{"compound": "rhombohedral Pd4Au3", "space_group": "R-3m", "method": "DFT-PBEsol", "ΔH_f [eV/atom]": 0.0}
{"compound": "trigonal K2PdC2", "space_group": "P-3m1", "method": "hybrid DFT (HSE06)", "theoretical direct band gap [eV]": 2.29, "lab value": "smallest direct gap = 2.55 eV (powder, diffuse reflectance)"}
{"compound": "rhombohedral ordered Mg0.5Hg0.5O", "space_group": "R-3m", "method": "hybrid DFT (HSE06)", "theoretical direct band gap [eV]": 3.68, "theoretical band gap including spin-orbit coupling [eV]": 3.10}
{"compound": "hexagonal Tl3NbO4", "space_group": "P6_3", "method": "r2SCANh", "remark": "without LO-TO splitting", "maximum zone-center phonon frequency (no LO-TO splitting) [cm-1]": 825}
{"compound": "orthorhombic Y4SiTe3 (201) surface", "space_group": "Cmmm", "method": "DFT (r2SCAN)", "WF [eV]": 3.1}
{"compound": "Na2InBi5", "space_group": "I4/mmm", "method": "r2SCAN+rVV10", "net magnetic moment μ [μB/atom]": 0.0}
{"compound": "monoclinic NiTeO4", "space_group": "P2_1/c", "method": "Boltzmann equation in r2SCAN+U", "κ_C/(κ_P + κ_C) at T = 300 K (r2SCAN+U phonon BTE) [%]": 1.00, "mean relative phonon linewidth at 300 K (r2SCAN+U) [%]": 0.9}
{"compound": "Sc4Os7Ge6", "space_group": "Im-3m", "method": "DFT (r2SCAN)", "atomic volume [Å3/atom]": 16}
{"compound": "tetragonal LiAlTe2", "space_group": "I-42d", "method": "r2SCAN+rVV10", "volumetric mass density [g cm⁻³]": 4.05, "energy relative to competing phases [meV per atom]": -56, "cohesive energy per atom [eV/atom]": 3.42}
{"compound": "CrB-type ThRu", "method": "DFT (r2SCAN)", "ΔH_f [eV/atom]": -0.5, "lab value": "formation enthalpy = -121.8 kJ/mol (orthorhombic, 298 K)"}
{"compound": "orthorhombic Hf3Cu4Si4 (015) surface", "space_group": "Immm", "method": "DFT (r2SCAN)", "WF [eV]": 4.3}
{"compound": "cubic ordered Mg0.25Hg0.75S", "space_group": "P-43m", "method": "DFT (r2SCAN)", "bulk modulus B_0 [GPa]": 59}
{"compound": "MoSe2", "space_group": "R3m", "method": "HSE06+D3", "theoretical direct band gap [eV]": 2.11, "volumetric mass density [g cm⁻³]": 7.47, "energy relative to competing phases [meV per atom]": -239, "lab value": "MoSe2 (2H, P63/mmc): smallest direct gap = 1.69 eV (single crystal, 77 K, A exciton series limit, E perpendicular to c, exciton absorption series); MoSe2 (hexagonal, P63/mmc): density = 6.9806 g/cm³ (single crystal)"}
{"compound": "rhombohedral FeF3", "method": "r2SCAN+U", "net magnetic moment μ [μB/atom]": 0.0}
{"compound": "olivine-type Mg2SiS4", "method": "Meep, on r2SCAN with the gap of HSE06", "wire-grid polarizer extinction ratio at 193 nm [dB]": 34.0, "WGP transmittance at 193 nm [%]": 13}
{"compound": "orthorhombic AgAlSeS", "space_group": "I2_12_12_1", "method": "DFT (r2SCAN)", "net magnetic moment μ [μB/atom]": 0.0}
{"compound": "hexagonal SrIn2As2", "space_group": "P6_3/mmc", "method": "DFT (r2SCAN)", "net magnetic moment μ [μB/atom]": 0.0}
{"compound": "orthorhombic BaPdGe2", "space_group": "Cmcm", "method": "r2SCAN+rVV10", "net magnetic moment μ [μB/atom]": 0.0}
{"compound": "orthorhombic CdInSbTe (010) surface", "space_group": "Pmn2_1", "method": "DFT (r2SCAN)", "surface energy σ [J/m²]": 0.2}
{"compound": "InGeSe", "space_group": "R-3m", "method": "r2SCAN+rVV10", "atomic volume [Å3/atom]": 27}
{"compound": "Ta2O5", "space_group": "C2", "method": "r2SCAN with independent particles and HSE06's gap", "V_d": 27.8, "spread in the absorption edge across light polarizations [eV]": 0.09, "high-frequency dielectric constant ε_∞ in the independent-particle approximation": 5.19, "theoretical maximum solar cell efficiency for a film 500 nm thick [%]": 0.0, "absorption coefficient at 589 nm [per μm]": 0.00, "lab value": "Ta2O5 (phase not stated): electronic permittivity = 4.84 (from refractive index squared)"}
{"compound": "rhombohedral ZnAlSbTe", "space_group": "R3m", "method": "Boltzmann equation in r2SCAN", "relative coherence contribution to the lattice thermal conductivity at 300 K (r2SCAN) [%]": 0.26, "max-to-min anisotropy ratio of the phonon thermal conductivity at 300 K from r²SCAN BTE calculations": 1.11, "r2SCAN BTE phonon thermal conductivity κ_ph in the direction of poorest heat conduction at 300 K [W/m-K]": 14.43, "r2SCAN average phonon linewidth-to-frequency ratio at 300 K [%]": 0.7, "average κ_L at 300 K (BTE, r2SCAN) [W/m-K]": 15.51}
{"compound": "tetragonal RuNbO4", "space_group": "I4_1md", "method": "DFT (r2SCAN)", "theoretical VBM–CBM gap [eV]": 0.0}
{"compound": "Na3As-type Na3P", "method": "r2SCAN's bands fitted to HSE06's (with spin-orbit coupling)", "band-gap energy of the bands employed, from HSE06 with spin-orbit coupling (SOC) [eV]": 1.08}